- Rb2KTlCl4 (space group P2/m): revTPSS electron band mass 0.67 m_e
- BiSbV2O8 (space group P2): PET-MAD-S 1.6 (machine-learned potential) (remark: without LO-TO splitting) top zone-centre optical mode 893 1/cm
- In2ZrF6 (space group C2/m), +2% uniaxial strain along [100], other dimensions held: DFT (PBEsol) lowest optical-branch frequency at the BZ center (negative for an imaginary mode) 38.21 1/cm, average high-frequency dielectric constant 3.273, static refractive index n(0) averaged over directions 1.809
- orthorhombic Pd4Au (space group Immm): r2SCAN+SOC density of states within about 0.2 eV of the Fermi energy 1.675 states/eV per atom
- CaMgSe2 (space group P4/mmm): optB88-vdW hole effective mass (harmonic mean over directions) 0.331 m_e
- tetragonal IrSn2 (space group I4/mcm): MACE-MPA-0 (machine-learned potential) volume 20.2 Å³/atom; vs experimental value: IrSn2 (Fm-3m): volume = 21.22 Å³/atom (diffraction)
- trigonal Mg3AuCu2 (space group P-3m1): rSCAN volume 16.1 Å³/atom
- FeB-type hafnium monosilicide: optB86b-vdW density of states within about 0.2 eV of the Fermi energy 0.227 states/eV per atom